Simulation summary

- δ-vanadium mononitride: PBE+U isotropic modulus of rigidity 142 GPa, polycrystalline Young's modulus E 350 GPa, Poisson coefficient ν in the isotropic approximation 0.235; vs experimental value: shear modulus 159 GPa (isotropic average), Young's modulus 380 GPa (cubic, 298 K); VN (Fm-3m): Poisson's ratio 0.256 (film, VRH average of measured elastic constants)